DFT results

Formula; Space group; Method; Mean atomic volume [Å3/atom]; observed
tetragonal Zr4LiN5; I4/m; DFT-r2SCAN; 12; -
RbTiO(NO3)3; P21; r2SCAN+rVV10; 14; -
rhombohedral Co7TaTiHf5CaSb8; R3m; DFT-r2SCAN; 19; -
tetragonal Sc4AsS3; I4/mmm; DFT-r2SCAN; 18; -
rhombohedral ScYSe2; R-3m; DFT-r2SCAN; 22; -
rhombohedral PtFe2MgO6; R3; r2SCAN+U; 10; -
NiAs-type IrSb; -; DFT-PBEsol; 19; -
trigonal indium(I) sulfide (In2S); P-3m1; DFT-HSE06; 26; -
Os3AgB2; P-6m2; r2SCAN+rVV10; 12; -
trigonal SnZnLaH; P3m1; DFT-HSE06; 20; -
rhombohedral RhKTe2; R-3m; r2SCANh; 28; -
tetragonal Zn3Cu2Li19Si8; P-4; DFT-PBEsol; 13; -
zinc aluminate spinel; -; DFT-r2SCAN; 9; volume 9.46 Å³/atom (diffraction)
hexagonal ReWTi2N4; P-6m2; DFT-r2SCAN; 10; -
orthorhombic IrTbGe; Pnma; DFT-r2SCAN; 19; -
rhombohedral AuPtTe2; R3m; r2SCAN+D4; 24; -